Computed values

monoclinic ordered In<sub>0.25</sub>Ga<sub>0.75</sub>N (space group Pm), +1% [010] uniaxial strain; HSE06@PBE; calculated smallest direct gap: 1.945 eV [experiment: In0.25Ga0.75N (alloy, P63mc): band gap 2.55 eV (film, 105 nm, 295 K, optical transmission)]
trigonal Fe<sub>2</sub>Co<sub>5</sub>Pd<sub>3</sub> (space group P3m1); EAM (force field) (remark: without LO-TO splitting); top optical phonon: 302 cm⁻¹
tetragonal CaZrO<sub>2</sub>Se (space group P4/mmm); GGA-PBEsol; lowest optical phonon at the zone centre (negative if imaginary): -226.0 cm⁻¹; mean electronic relative permittivity: 6.146; long-wavelength refractive index (mean over directions): 2.479; birefringence (extraordinary less ordinary index): 0.040
rhombohedral PbSi<sub>5</sub>N<sub>8</sub> (space group R-3m), biaxially strained by +4.5% in the (0001) plane; GGA-PBEsol; volume: 10 Å³ per atom
cubic NbV (space group Pm-3m), in the NbW lattice; PBE+SOC (remark: doubtful); net moment: 0.0 μB per atom
K2TaNbSe6 (space group Fm-3m), at 4 GPa; PBE+rVV10L; calculated band gap: 0.0 eV
monoclinic Mg<sub>4</sub>CuGaO<sub>6</sub> (space group P2/m); GGA-PBEsol; volume: 10 Å³ per atom
FeAs2S4 (space group Pnma), at 3 GPa; r²SCAN (remark: doubtful); volume: 18 Å³ per atom